We ran r2SCAN+U on a (001)-oriented CuNiO₂ surface (I4₁/amd) and found that its E_surf is 0.75 J/m2. We ran r2SCAN+U on Sr₂LuMn₂FeO₉ (P2₁/c) and found that its magnetization M is 0.73 μB/atom. We ran DFT-r2SCAN on InAl3N4 (Pc) and found that its heat of formation is -1.21 eV atom⁻¹. When SrVN2 (P4/nmm) is calculated with PBEsol+DMFT at 600 K, paramagnetic, the maximum DMFT instantaneous local moment √⟨m_z²⟩ is 1.71 μB, the DMFT long-time local moment along one axis in the paramagnetic state, maximum over sites is 0.87 μB and the PM-state E_gap (DMFT) is 0.0 eV. We ran DFT-r2SCAN on PtGe₂ (Pnnm) and found that its theoretical energy gap is 0.00 eV. Experimentally, PtGe2 (Pnnm) has a band gap of 0 eV (metallic, no gap). We ran DFT-r2SCAN on AgMg2(PO4)2 (I4cm) and found that its atomic volume is 14.6 Å3/atom. We ran DFT-r2SCAN on SrNbVO₆ (P1̄) and found that its atomic volume is 14.1 Å3/atom. When a (111)-oriented Rh₂CoGa surface (Fm3̄m) is calculated with DFT-r2SCAN, the E_vac − E_F is 4.70 eV. We ran r2SCAN+rVV10 on Ta10Si3 (Fmmm) (no spin) and found that its heat of formation is -0.36 eV atom⁻¹. We ran DFT-r2SCAN on Hf₂GeO₂ (C2/m) and found that its atomic volume is 14.4 Å3/atom. When FePdSnGeS₄ (P2₁/c) is calculated with r2SCAN+rVV10, the atomic volume is 17.7 Å3/atom. When Cu₂Se (P4₃2₁2) is calculated with DFT-r2SCAN, the heat of formation is -0.10 eV atom⁻¹. When Cu2Se (phase not stated) is measured, the formation enthalpy is -59.4 kJ/mol (298 K). We ran DFT-r2SCAN on Re₄Os₅B (P2/m) and found that its ρ is 21.03 g/cm³, its decomposition energy ΔE_d (compound minus competing phases) is 19 meV per atom, its E_coh per atom is 7.72 eV atom⁻¹ and its total density of states (TDOS) at E_F is 0.54 per eV per atom. When the (111) surface of CoPd5Si2 (P-1) is calculated with DFT-r2SCAN, the E_surf is 1.54 J/m2. We ran r2SCAN+U on post-perovskite Fe₂O₃ and found that its theoretical minimum vertical gap between the valence and conduction bands is 1.89 eV. As measured, Fe2O3 (corundum, R-3c) has a smallest direct gap of 2.58 eV (photoelectrochemical spectral response). We ran r2SCAN+U+rVV10 on orthorhombic perovskite CuSeO₃ and found that its atomic volume is 11.4 Å3/atom. In experiments on CuSeO3 (P-1), the volume is 13.20 Å³/atom (diffraction). We ran DFT-r2SCAN on Y₂PtO₅ (C2/c) and found that its atomic volume is 14.8 Å3/atom. We ran r2SCANh on Cu₂OsTaO₆ (R3̄) and found that its heat of formation is -1.55 eV atom⁻¹. When PdHfO2 (R-3m) is calculated with DFT-r2SCAN, the ρ is 9.27 g/cm³, the decomposition energy ΔE_d (compound minus competing phases) is 574 meV per atom and the E_coh per atom is 6.31 eV atom⁻¹. When ZrTi₂Mo₂N₅ (C2/m) is calculated with DFT-r2SCAN, the ρ is 7.25 g/cm³, the decomposition energy ΔE_d (compound minus competing phases) is 135 meV per atom, the E_coh per atom is 6.29 eV atom⁻¹ and the total density of states (TDOS) at E_F is 0.47 per eV per atom. When Mn₃Te₂Cl₄ (Pnnm) is calculated with HSE06+D3, the largest atomic magnetic moment is 4.48 μB, the magnetization is 0.00 T and the magnetic energy difference ΔE = E_other − E_FM (lowest-energy other order) is -41 meV per magnetic atom. When a (111)-oriented Cs₂SrCdI₆ surface (P2₁/c) is calculated with r2SCAN+rVV10, the E_surf is 0.28 J/m2. We ran DFT-r2SCAN on a (110)-oriented antifluorite Rh₂As surface and found that its E_vac − E_F is 4.73 eV. When Ti₂GeO₃ (Pmc2₁) is calculated with r2SCAN+U, the heat of formation is -2.56 eV atom⁻¹.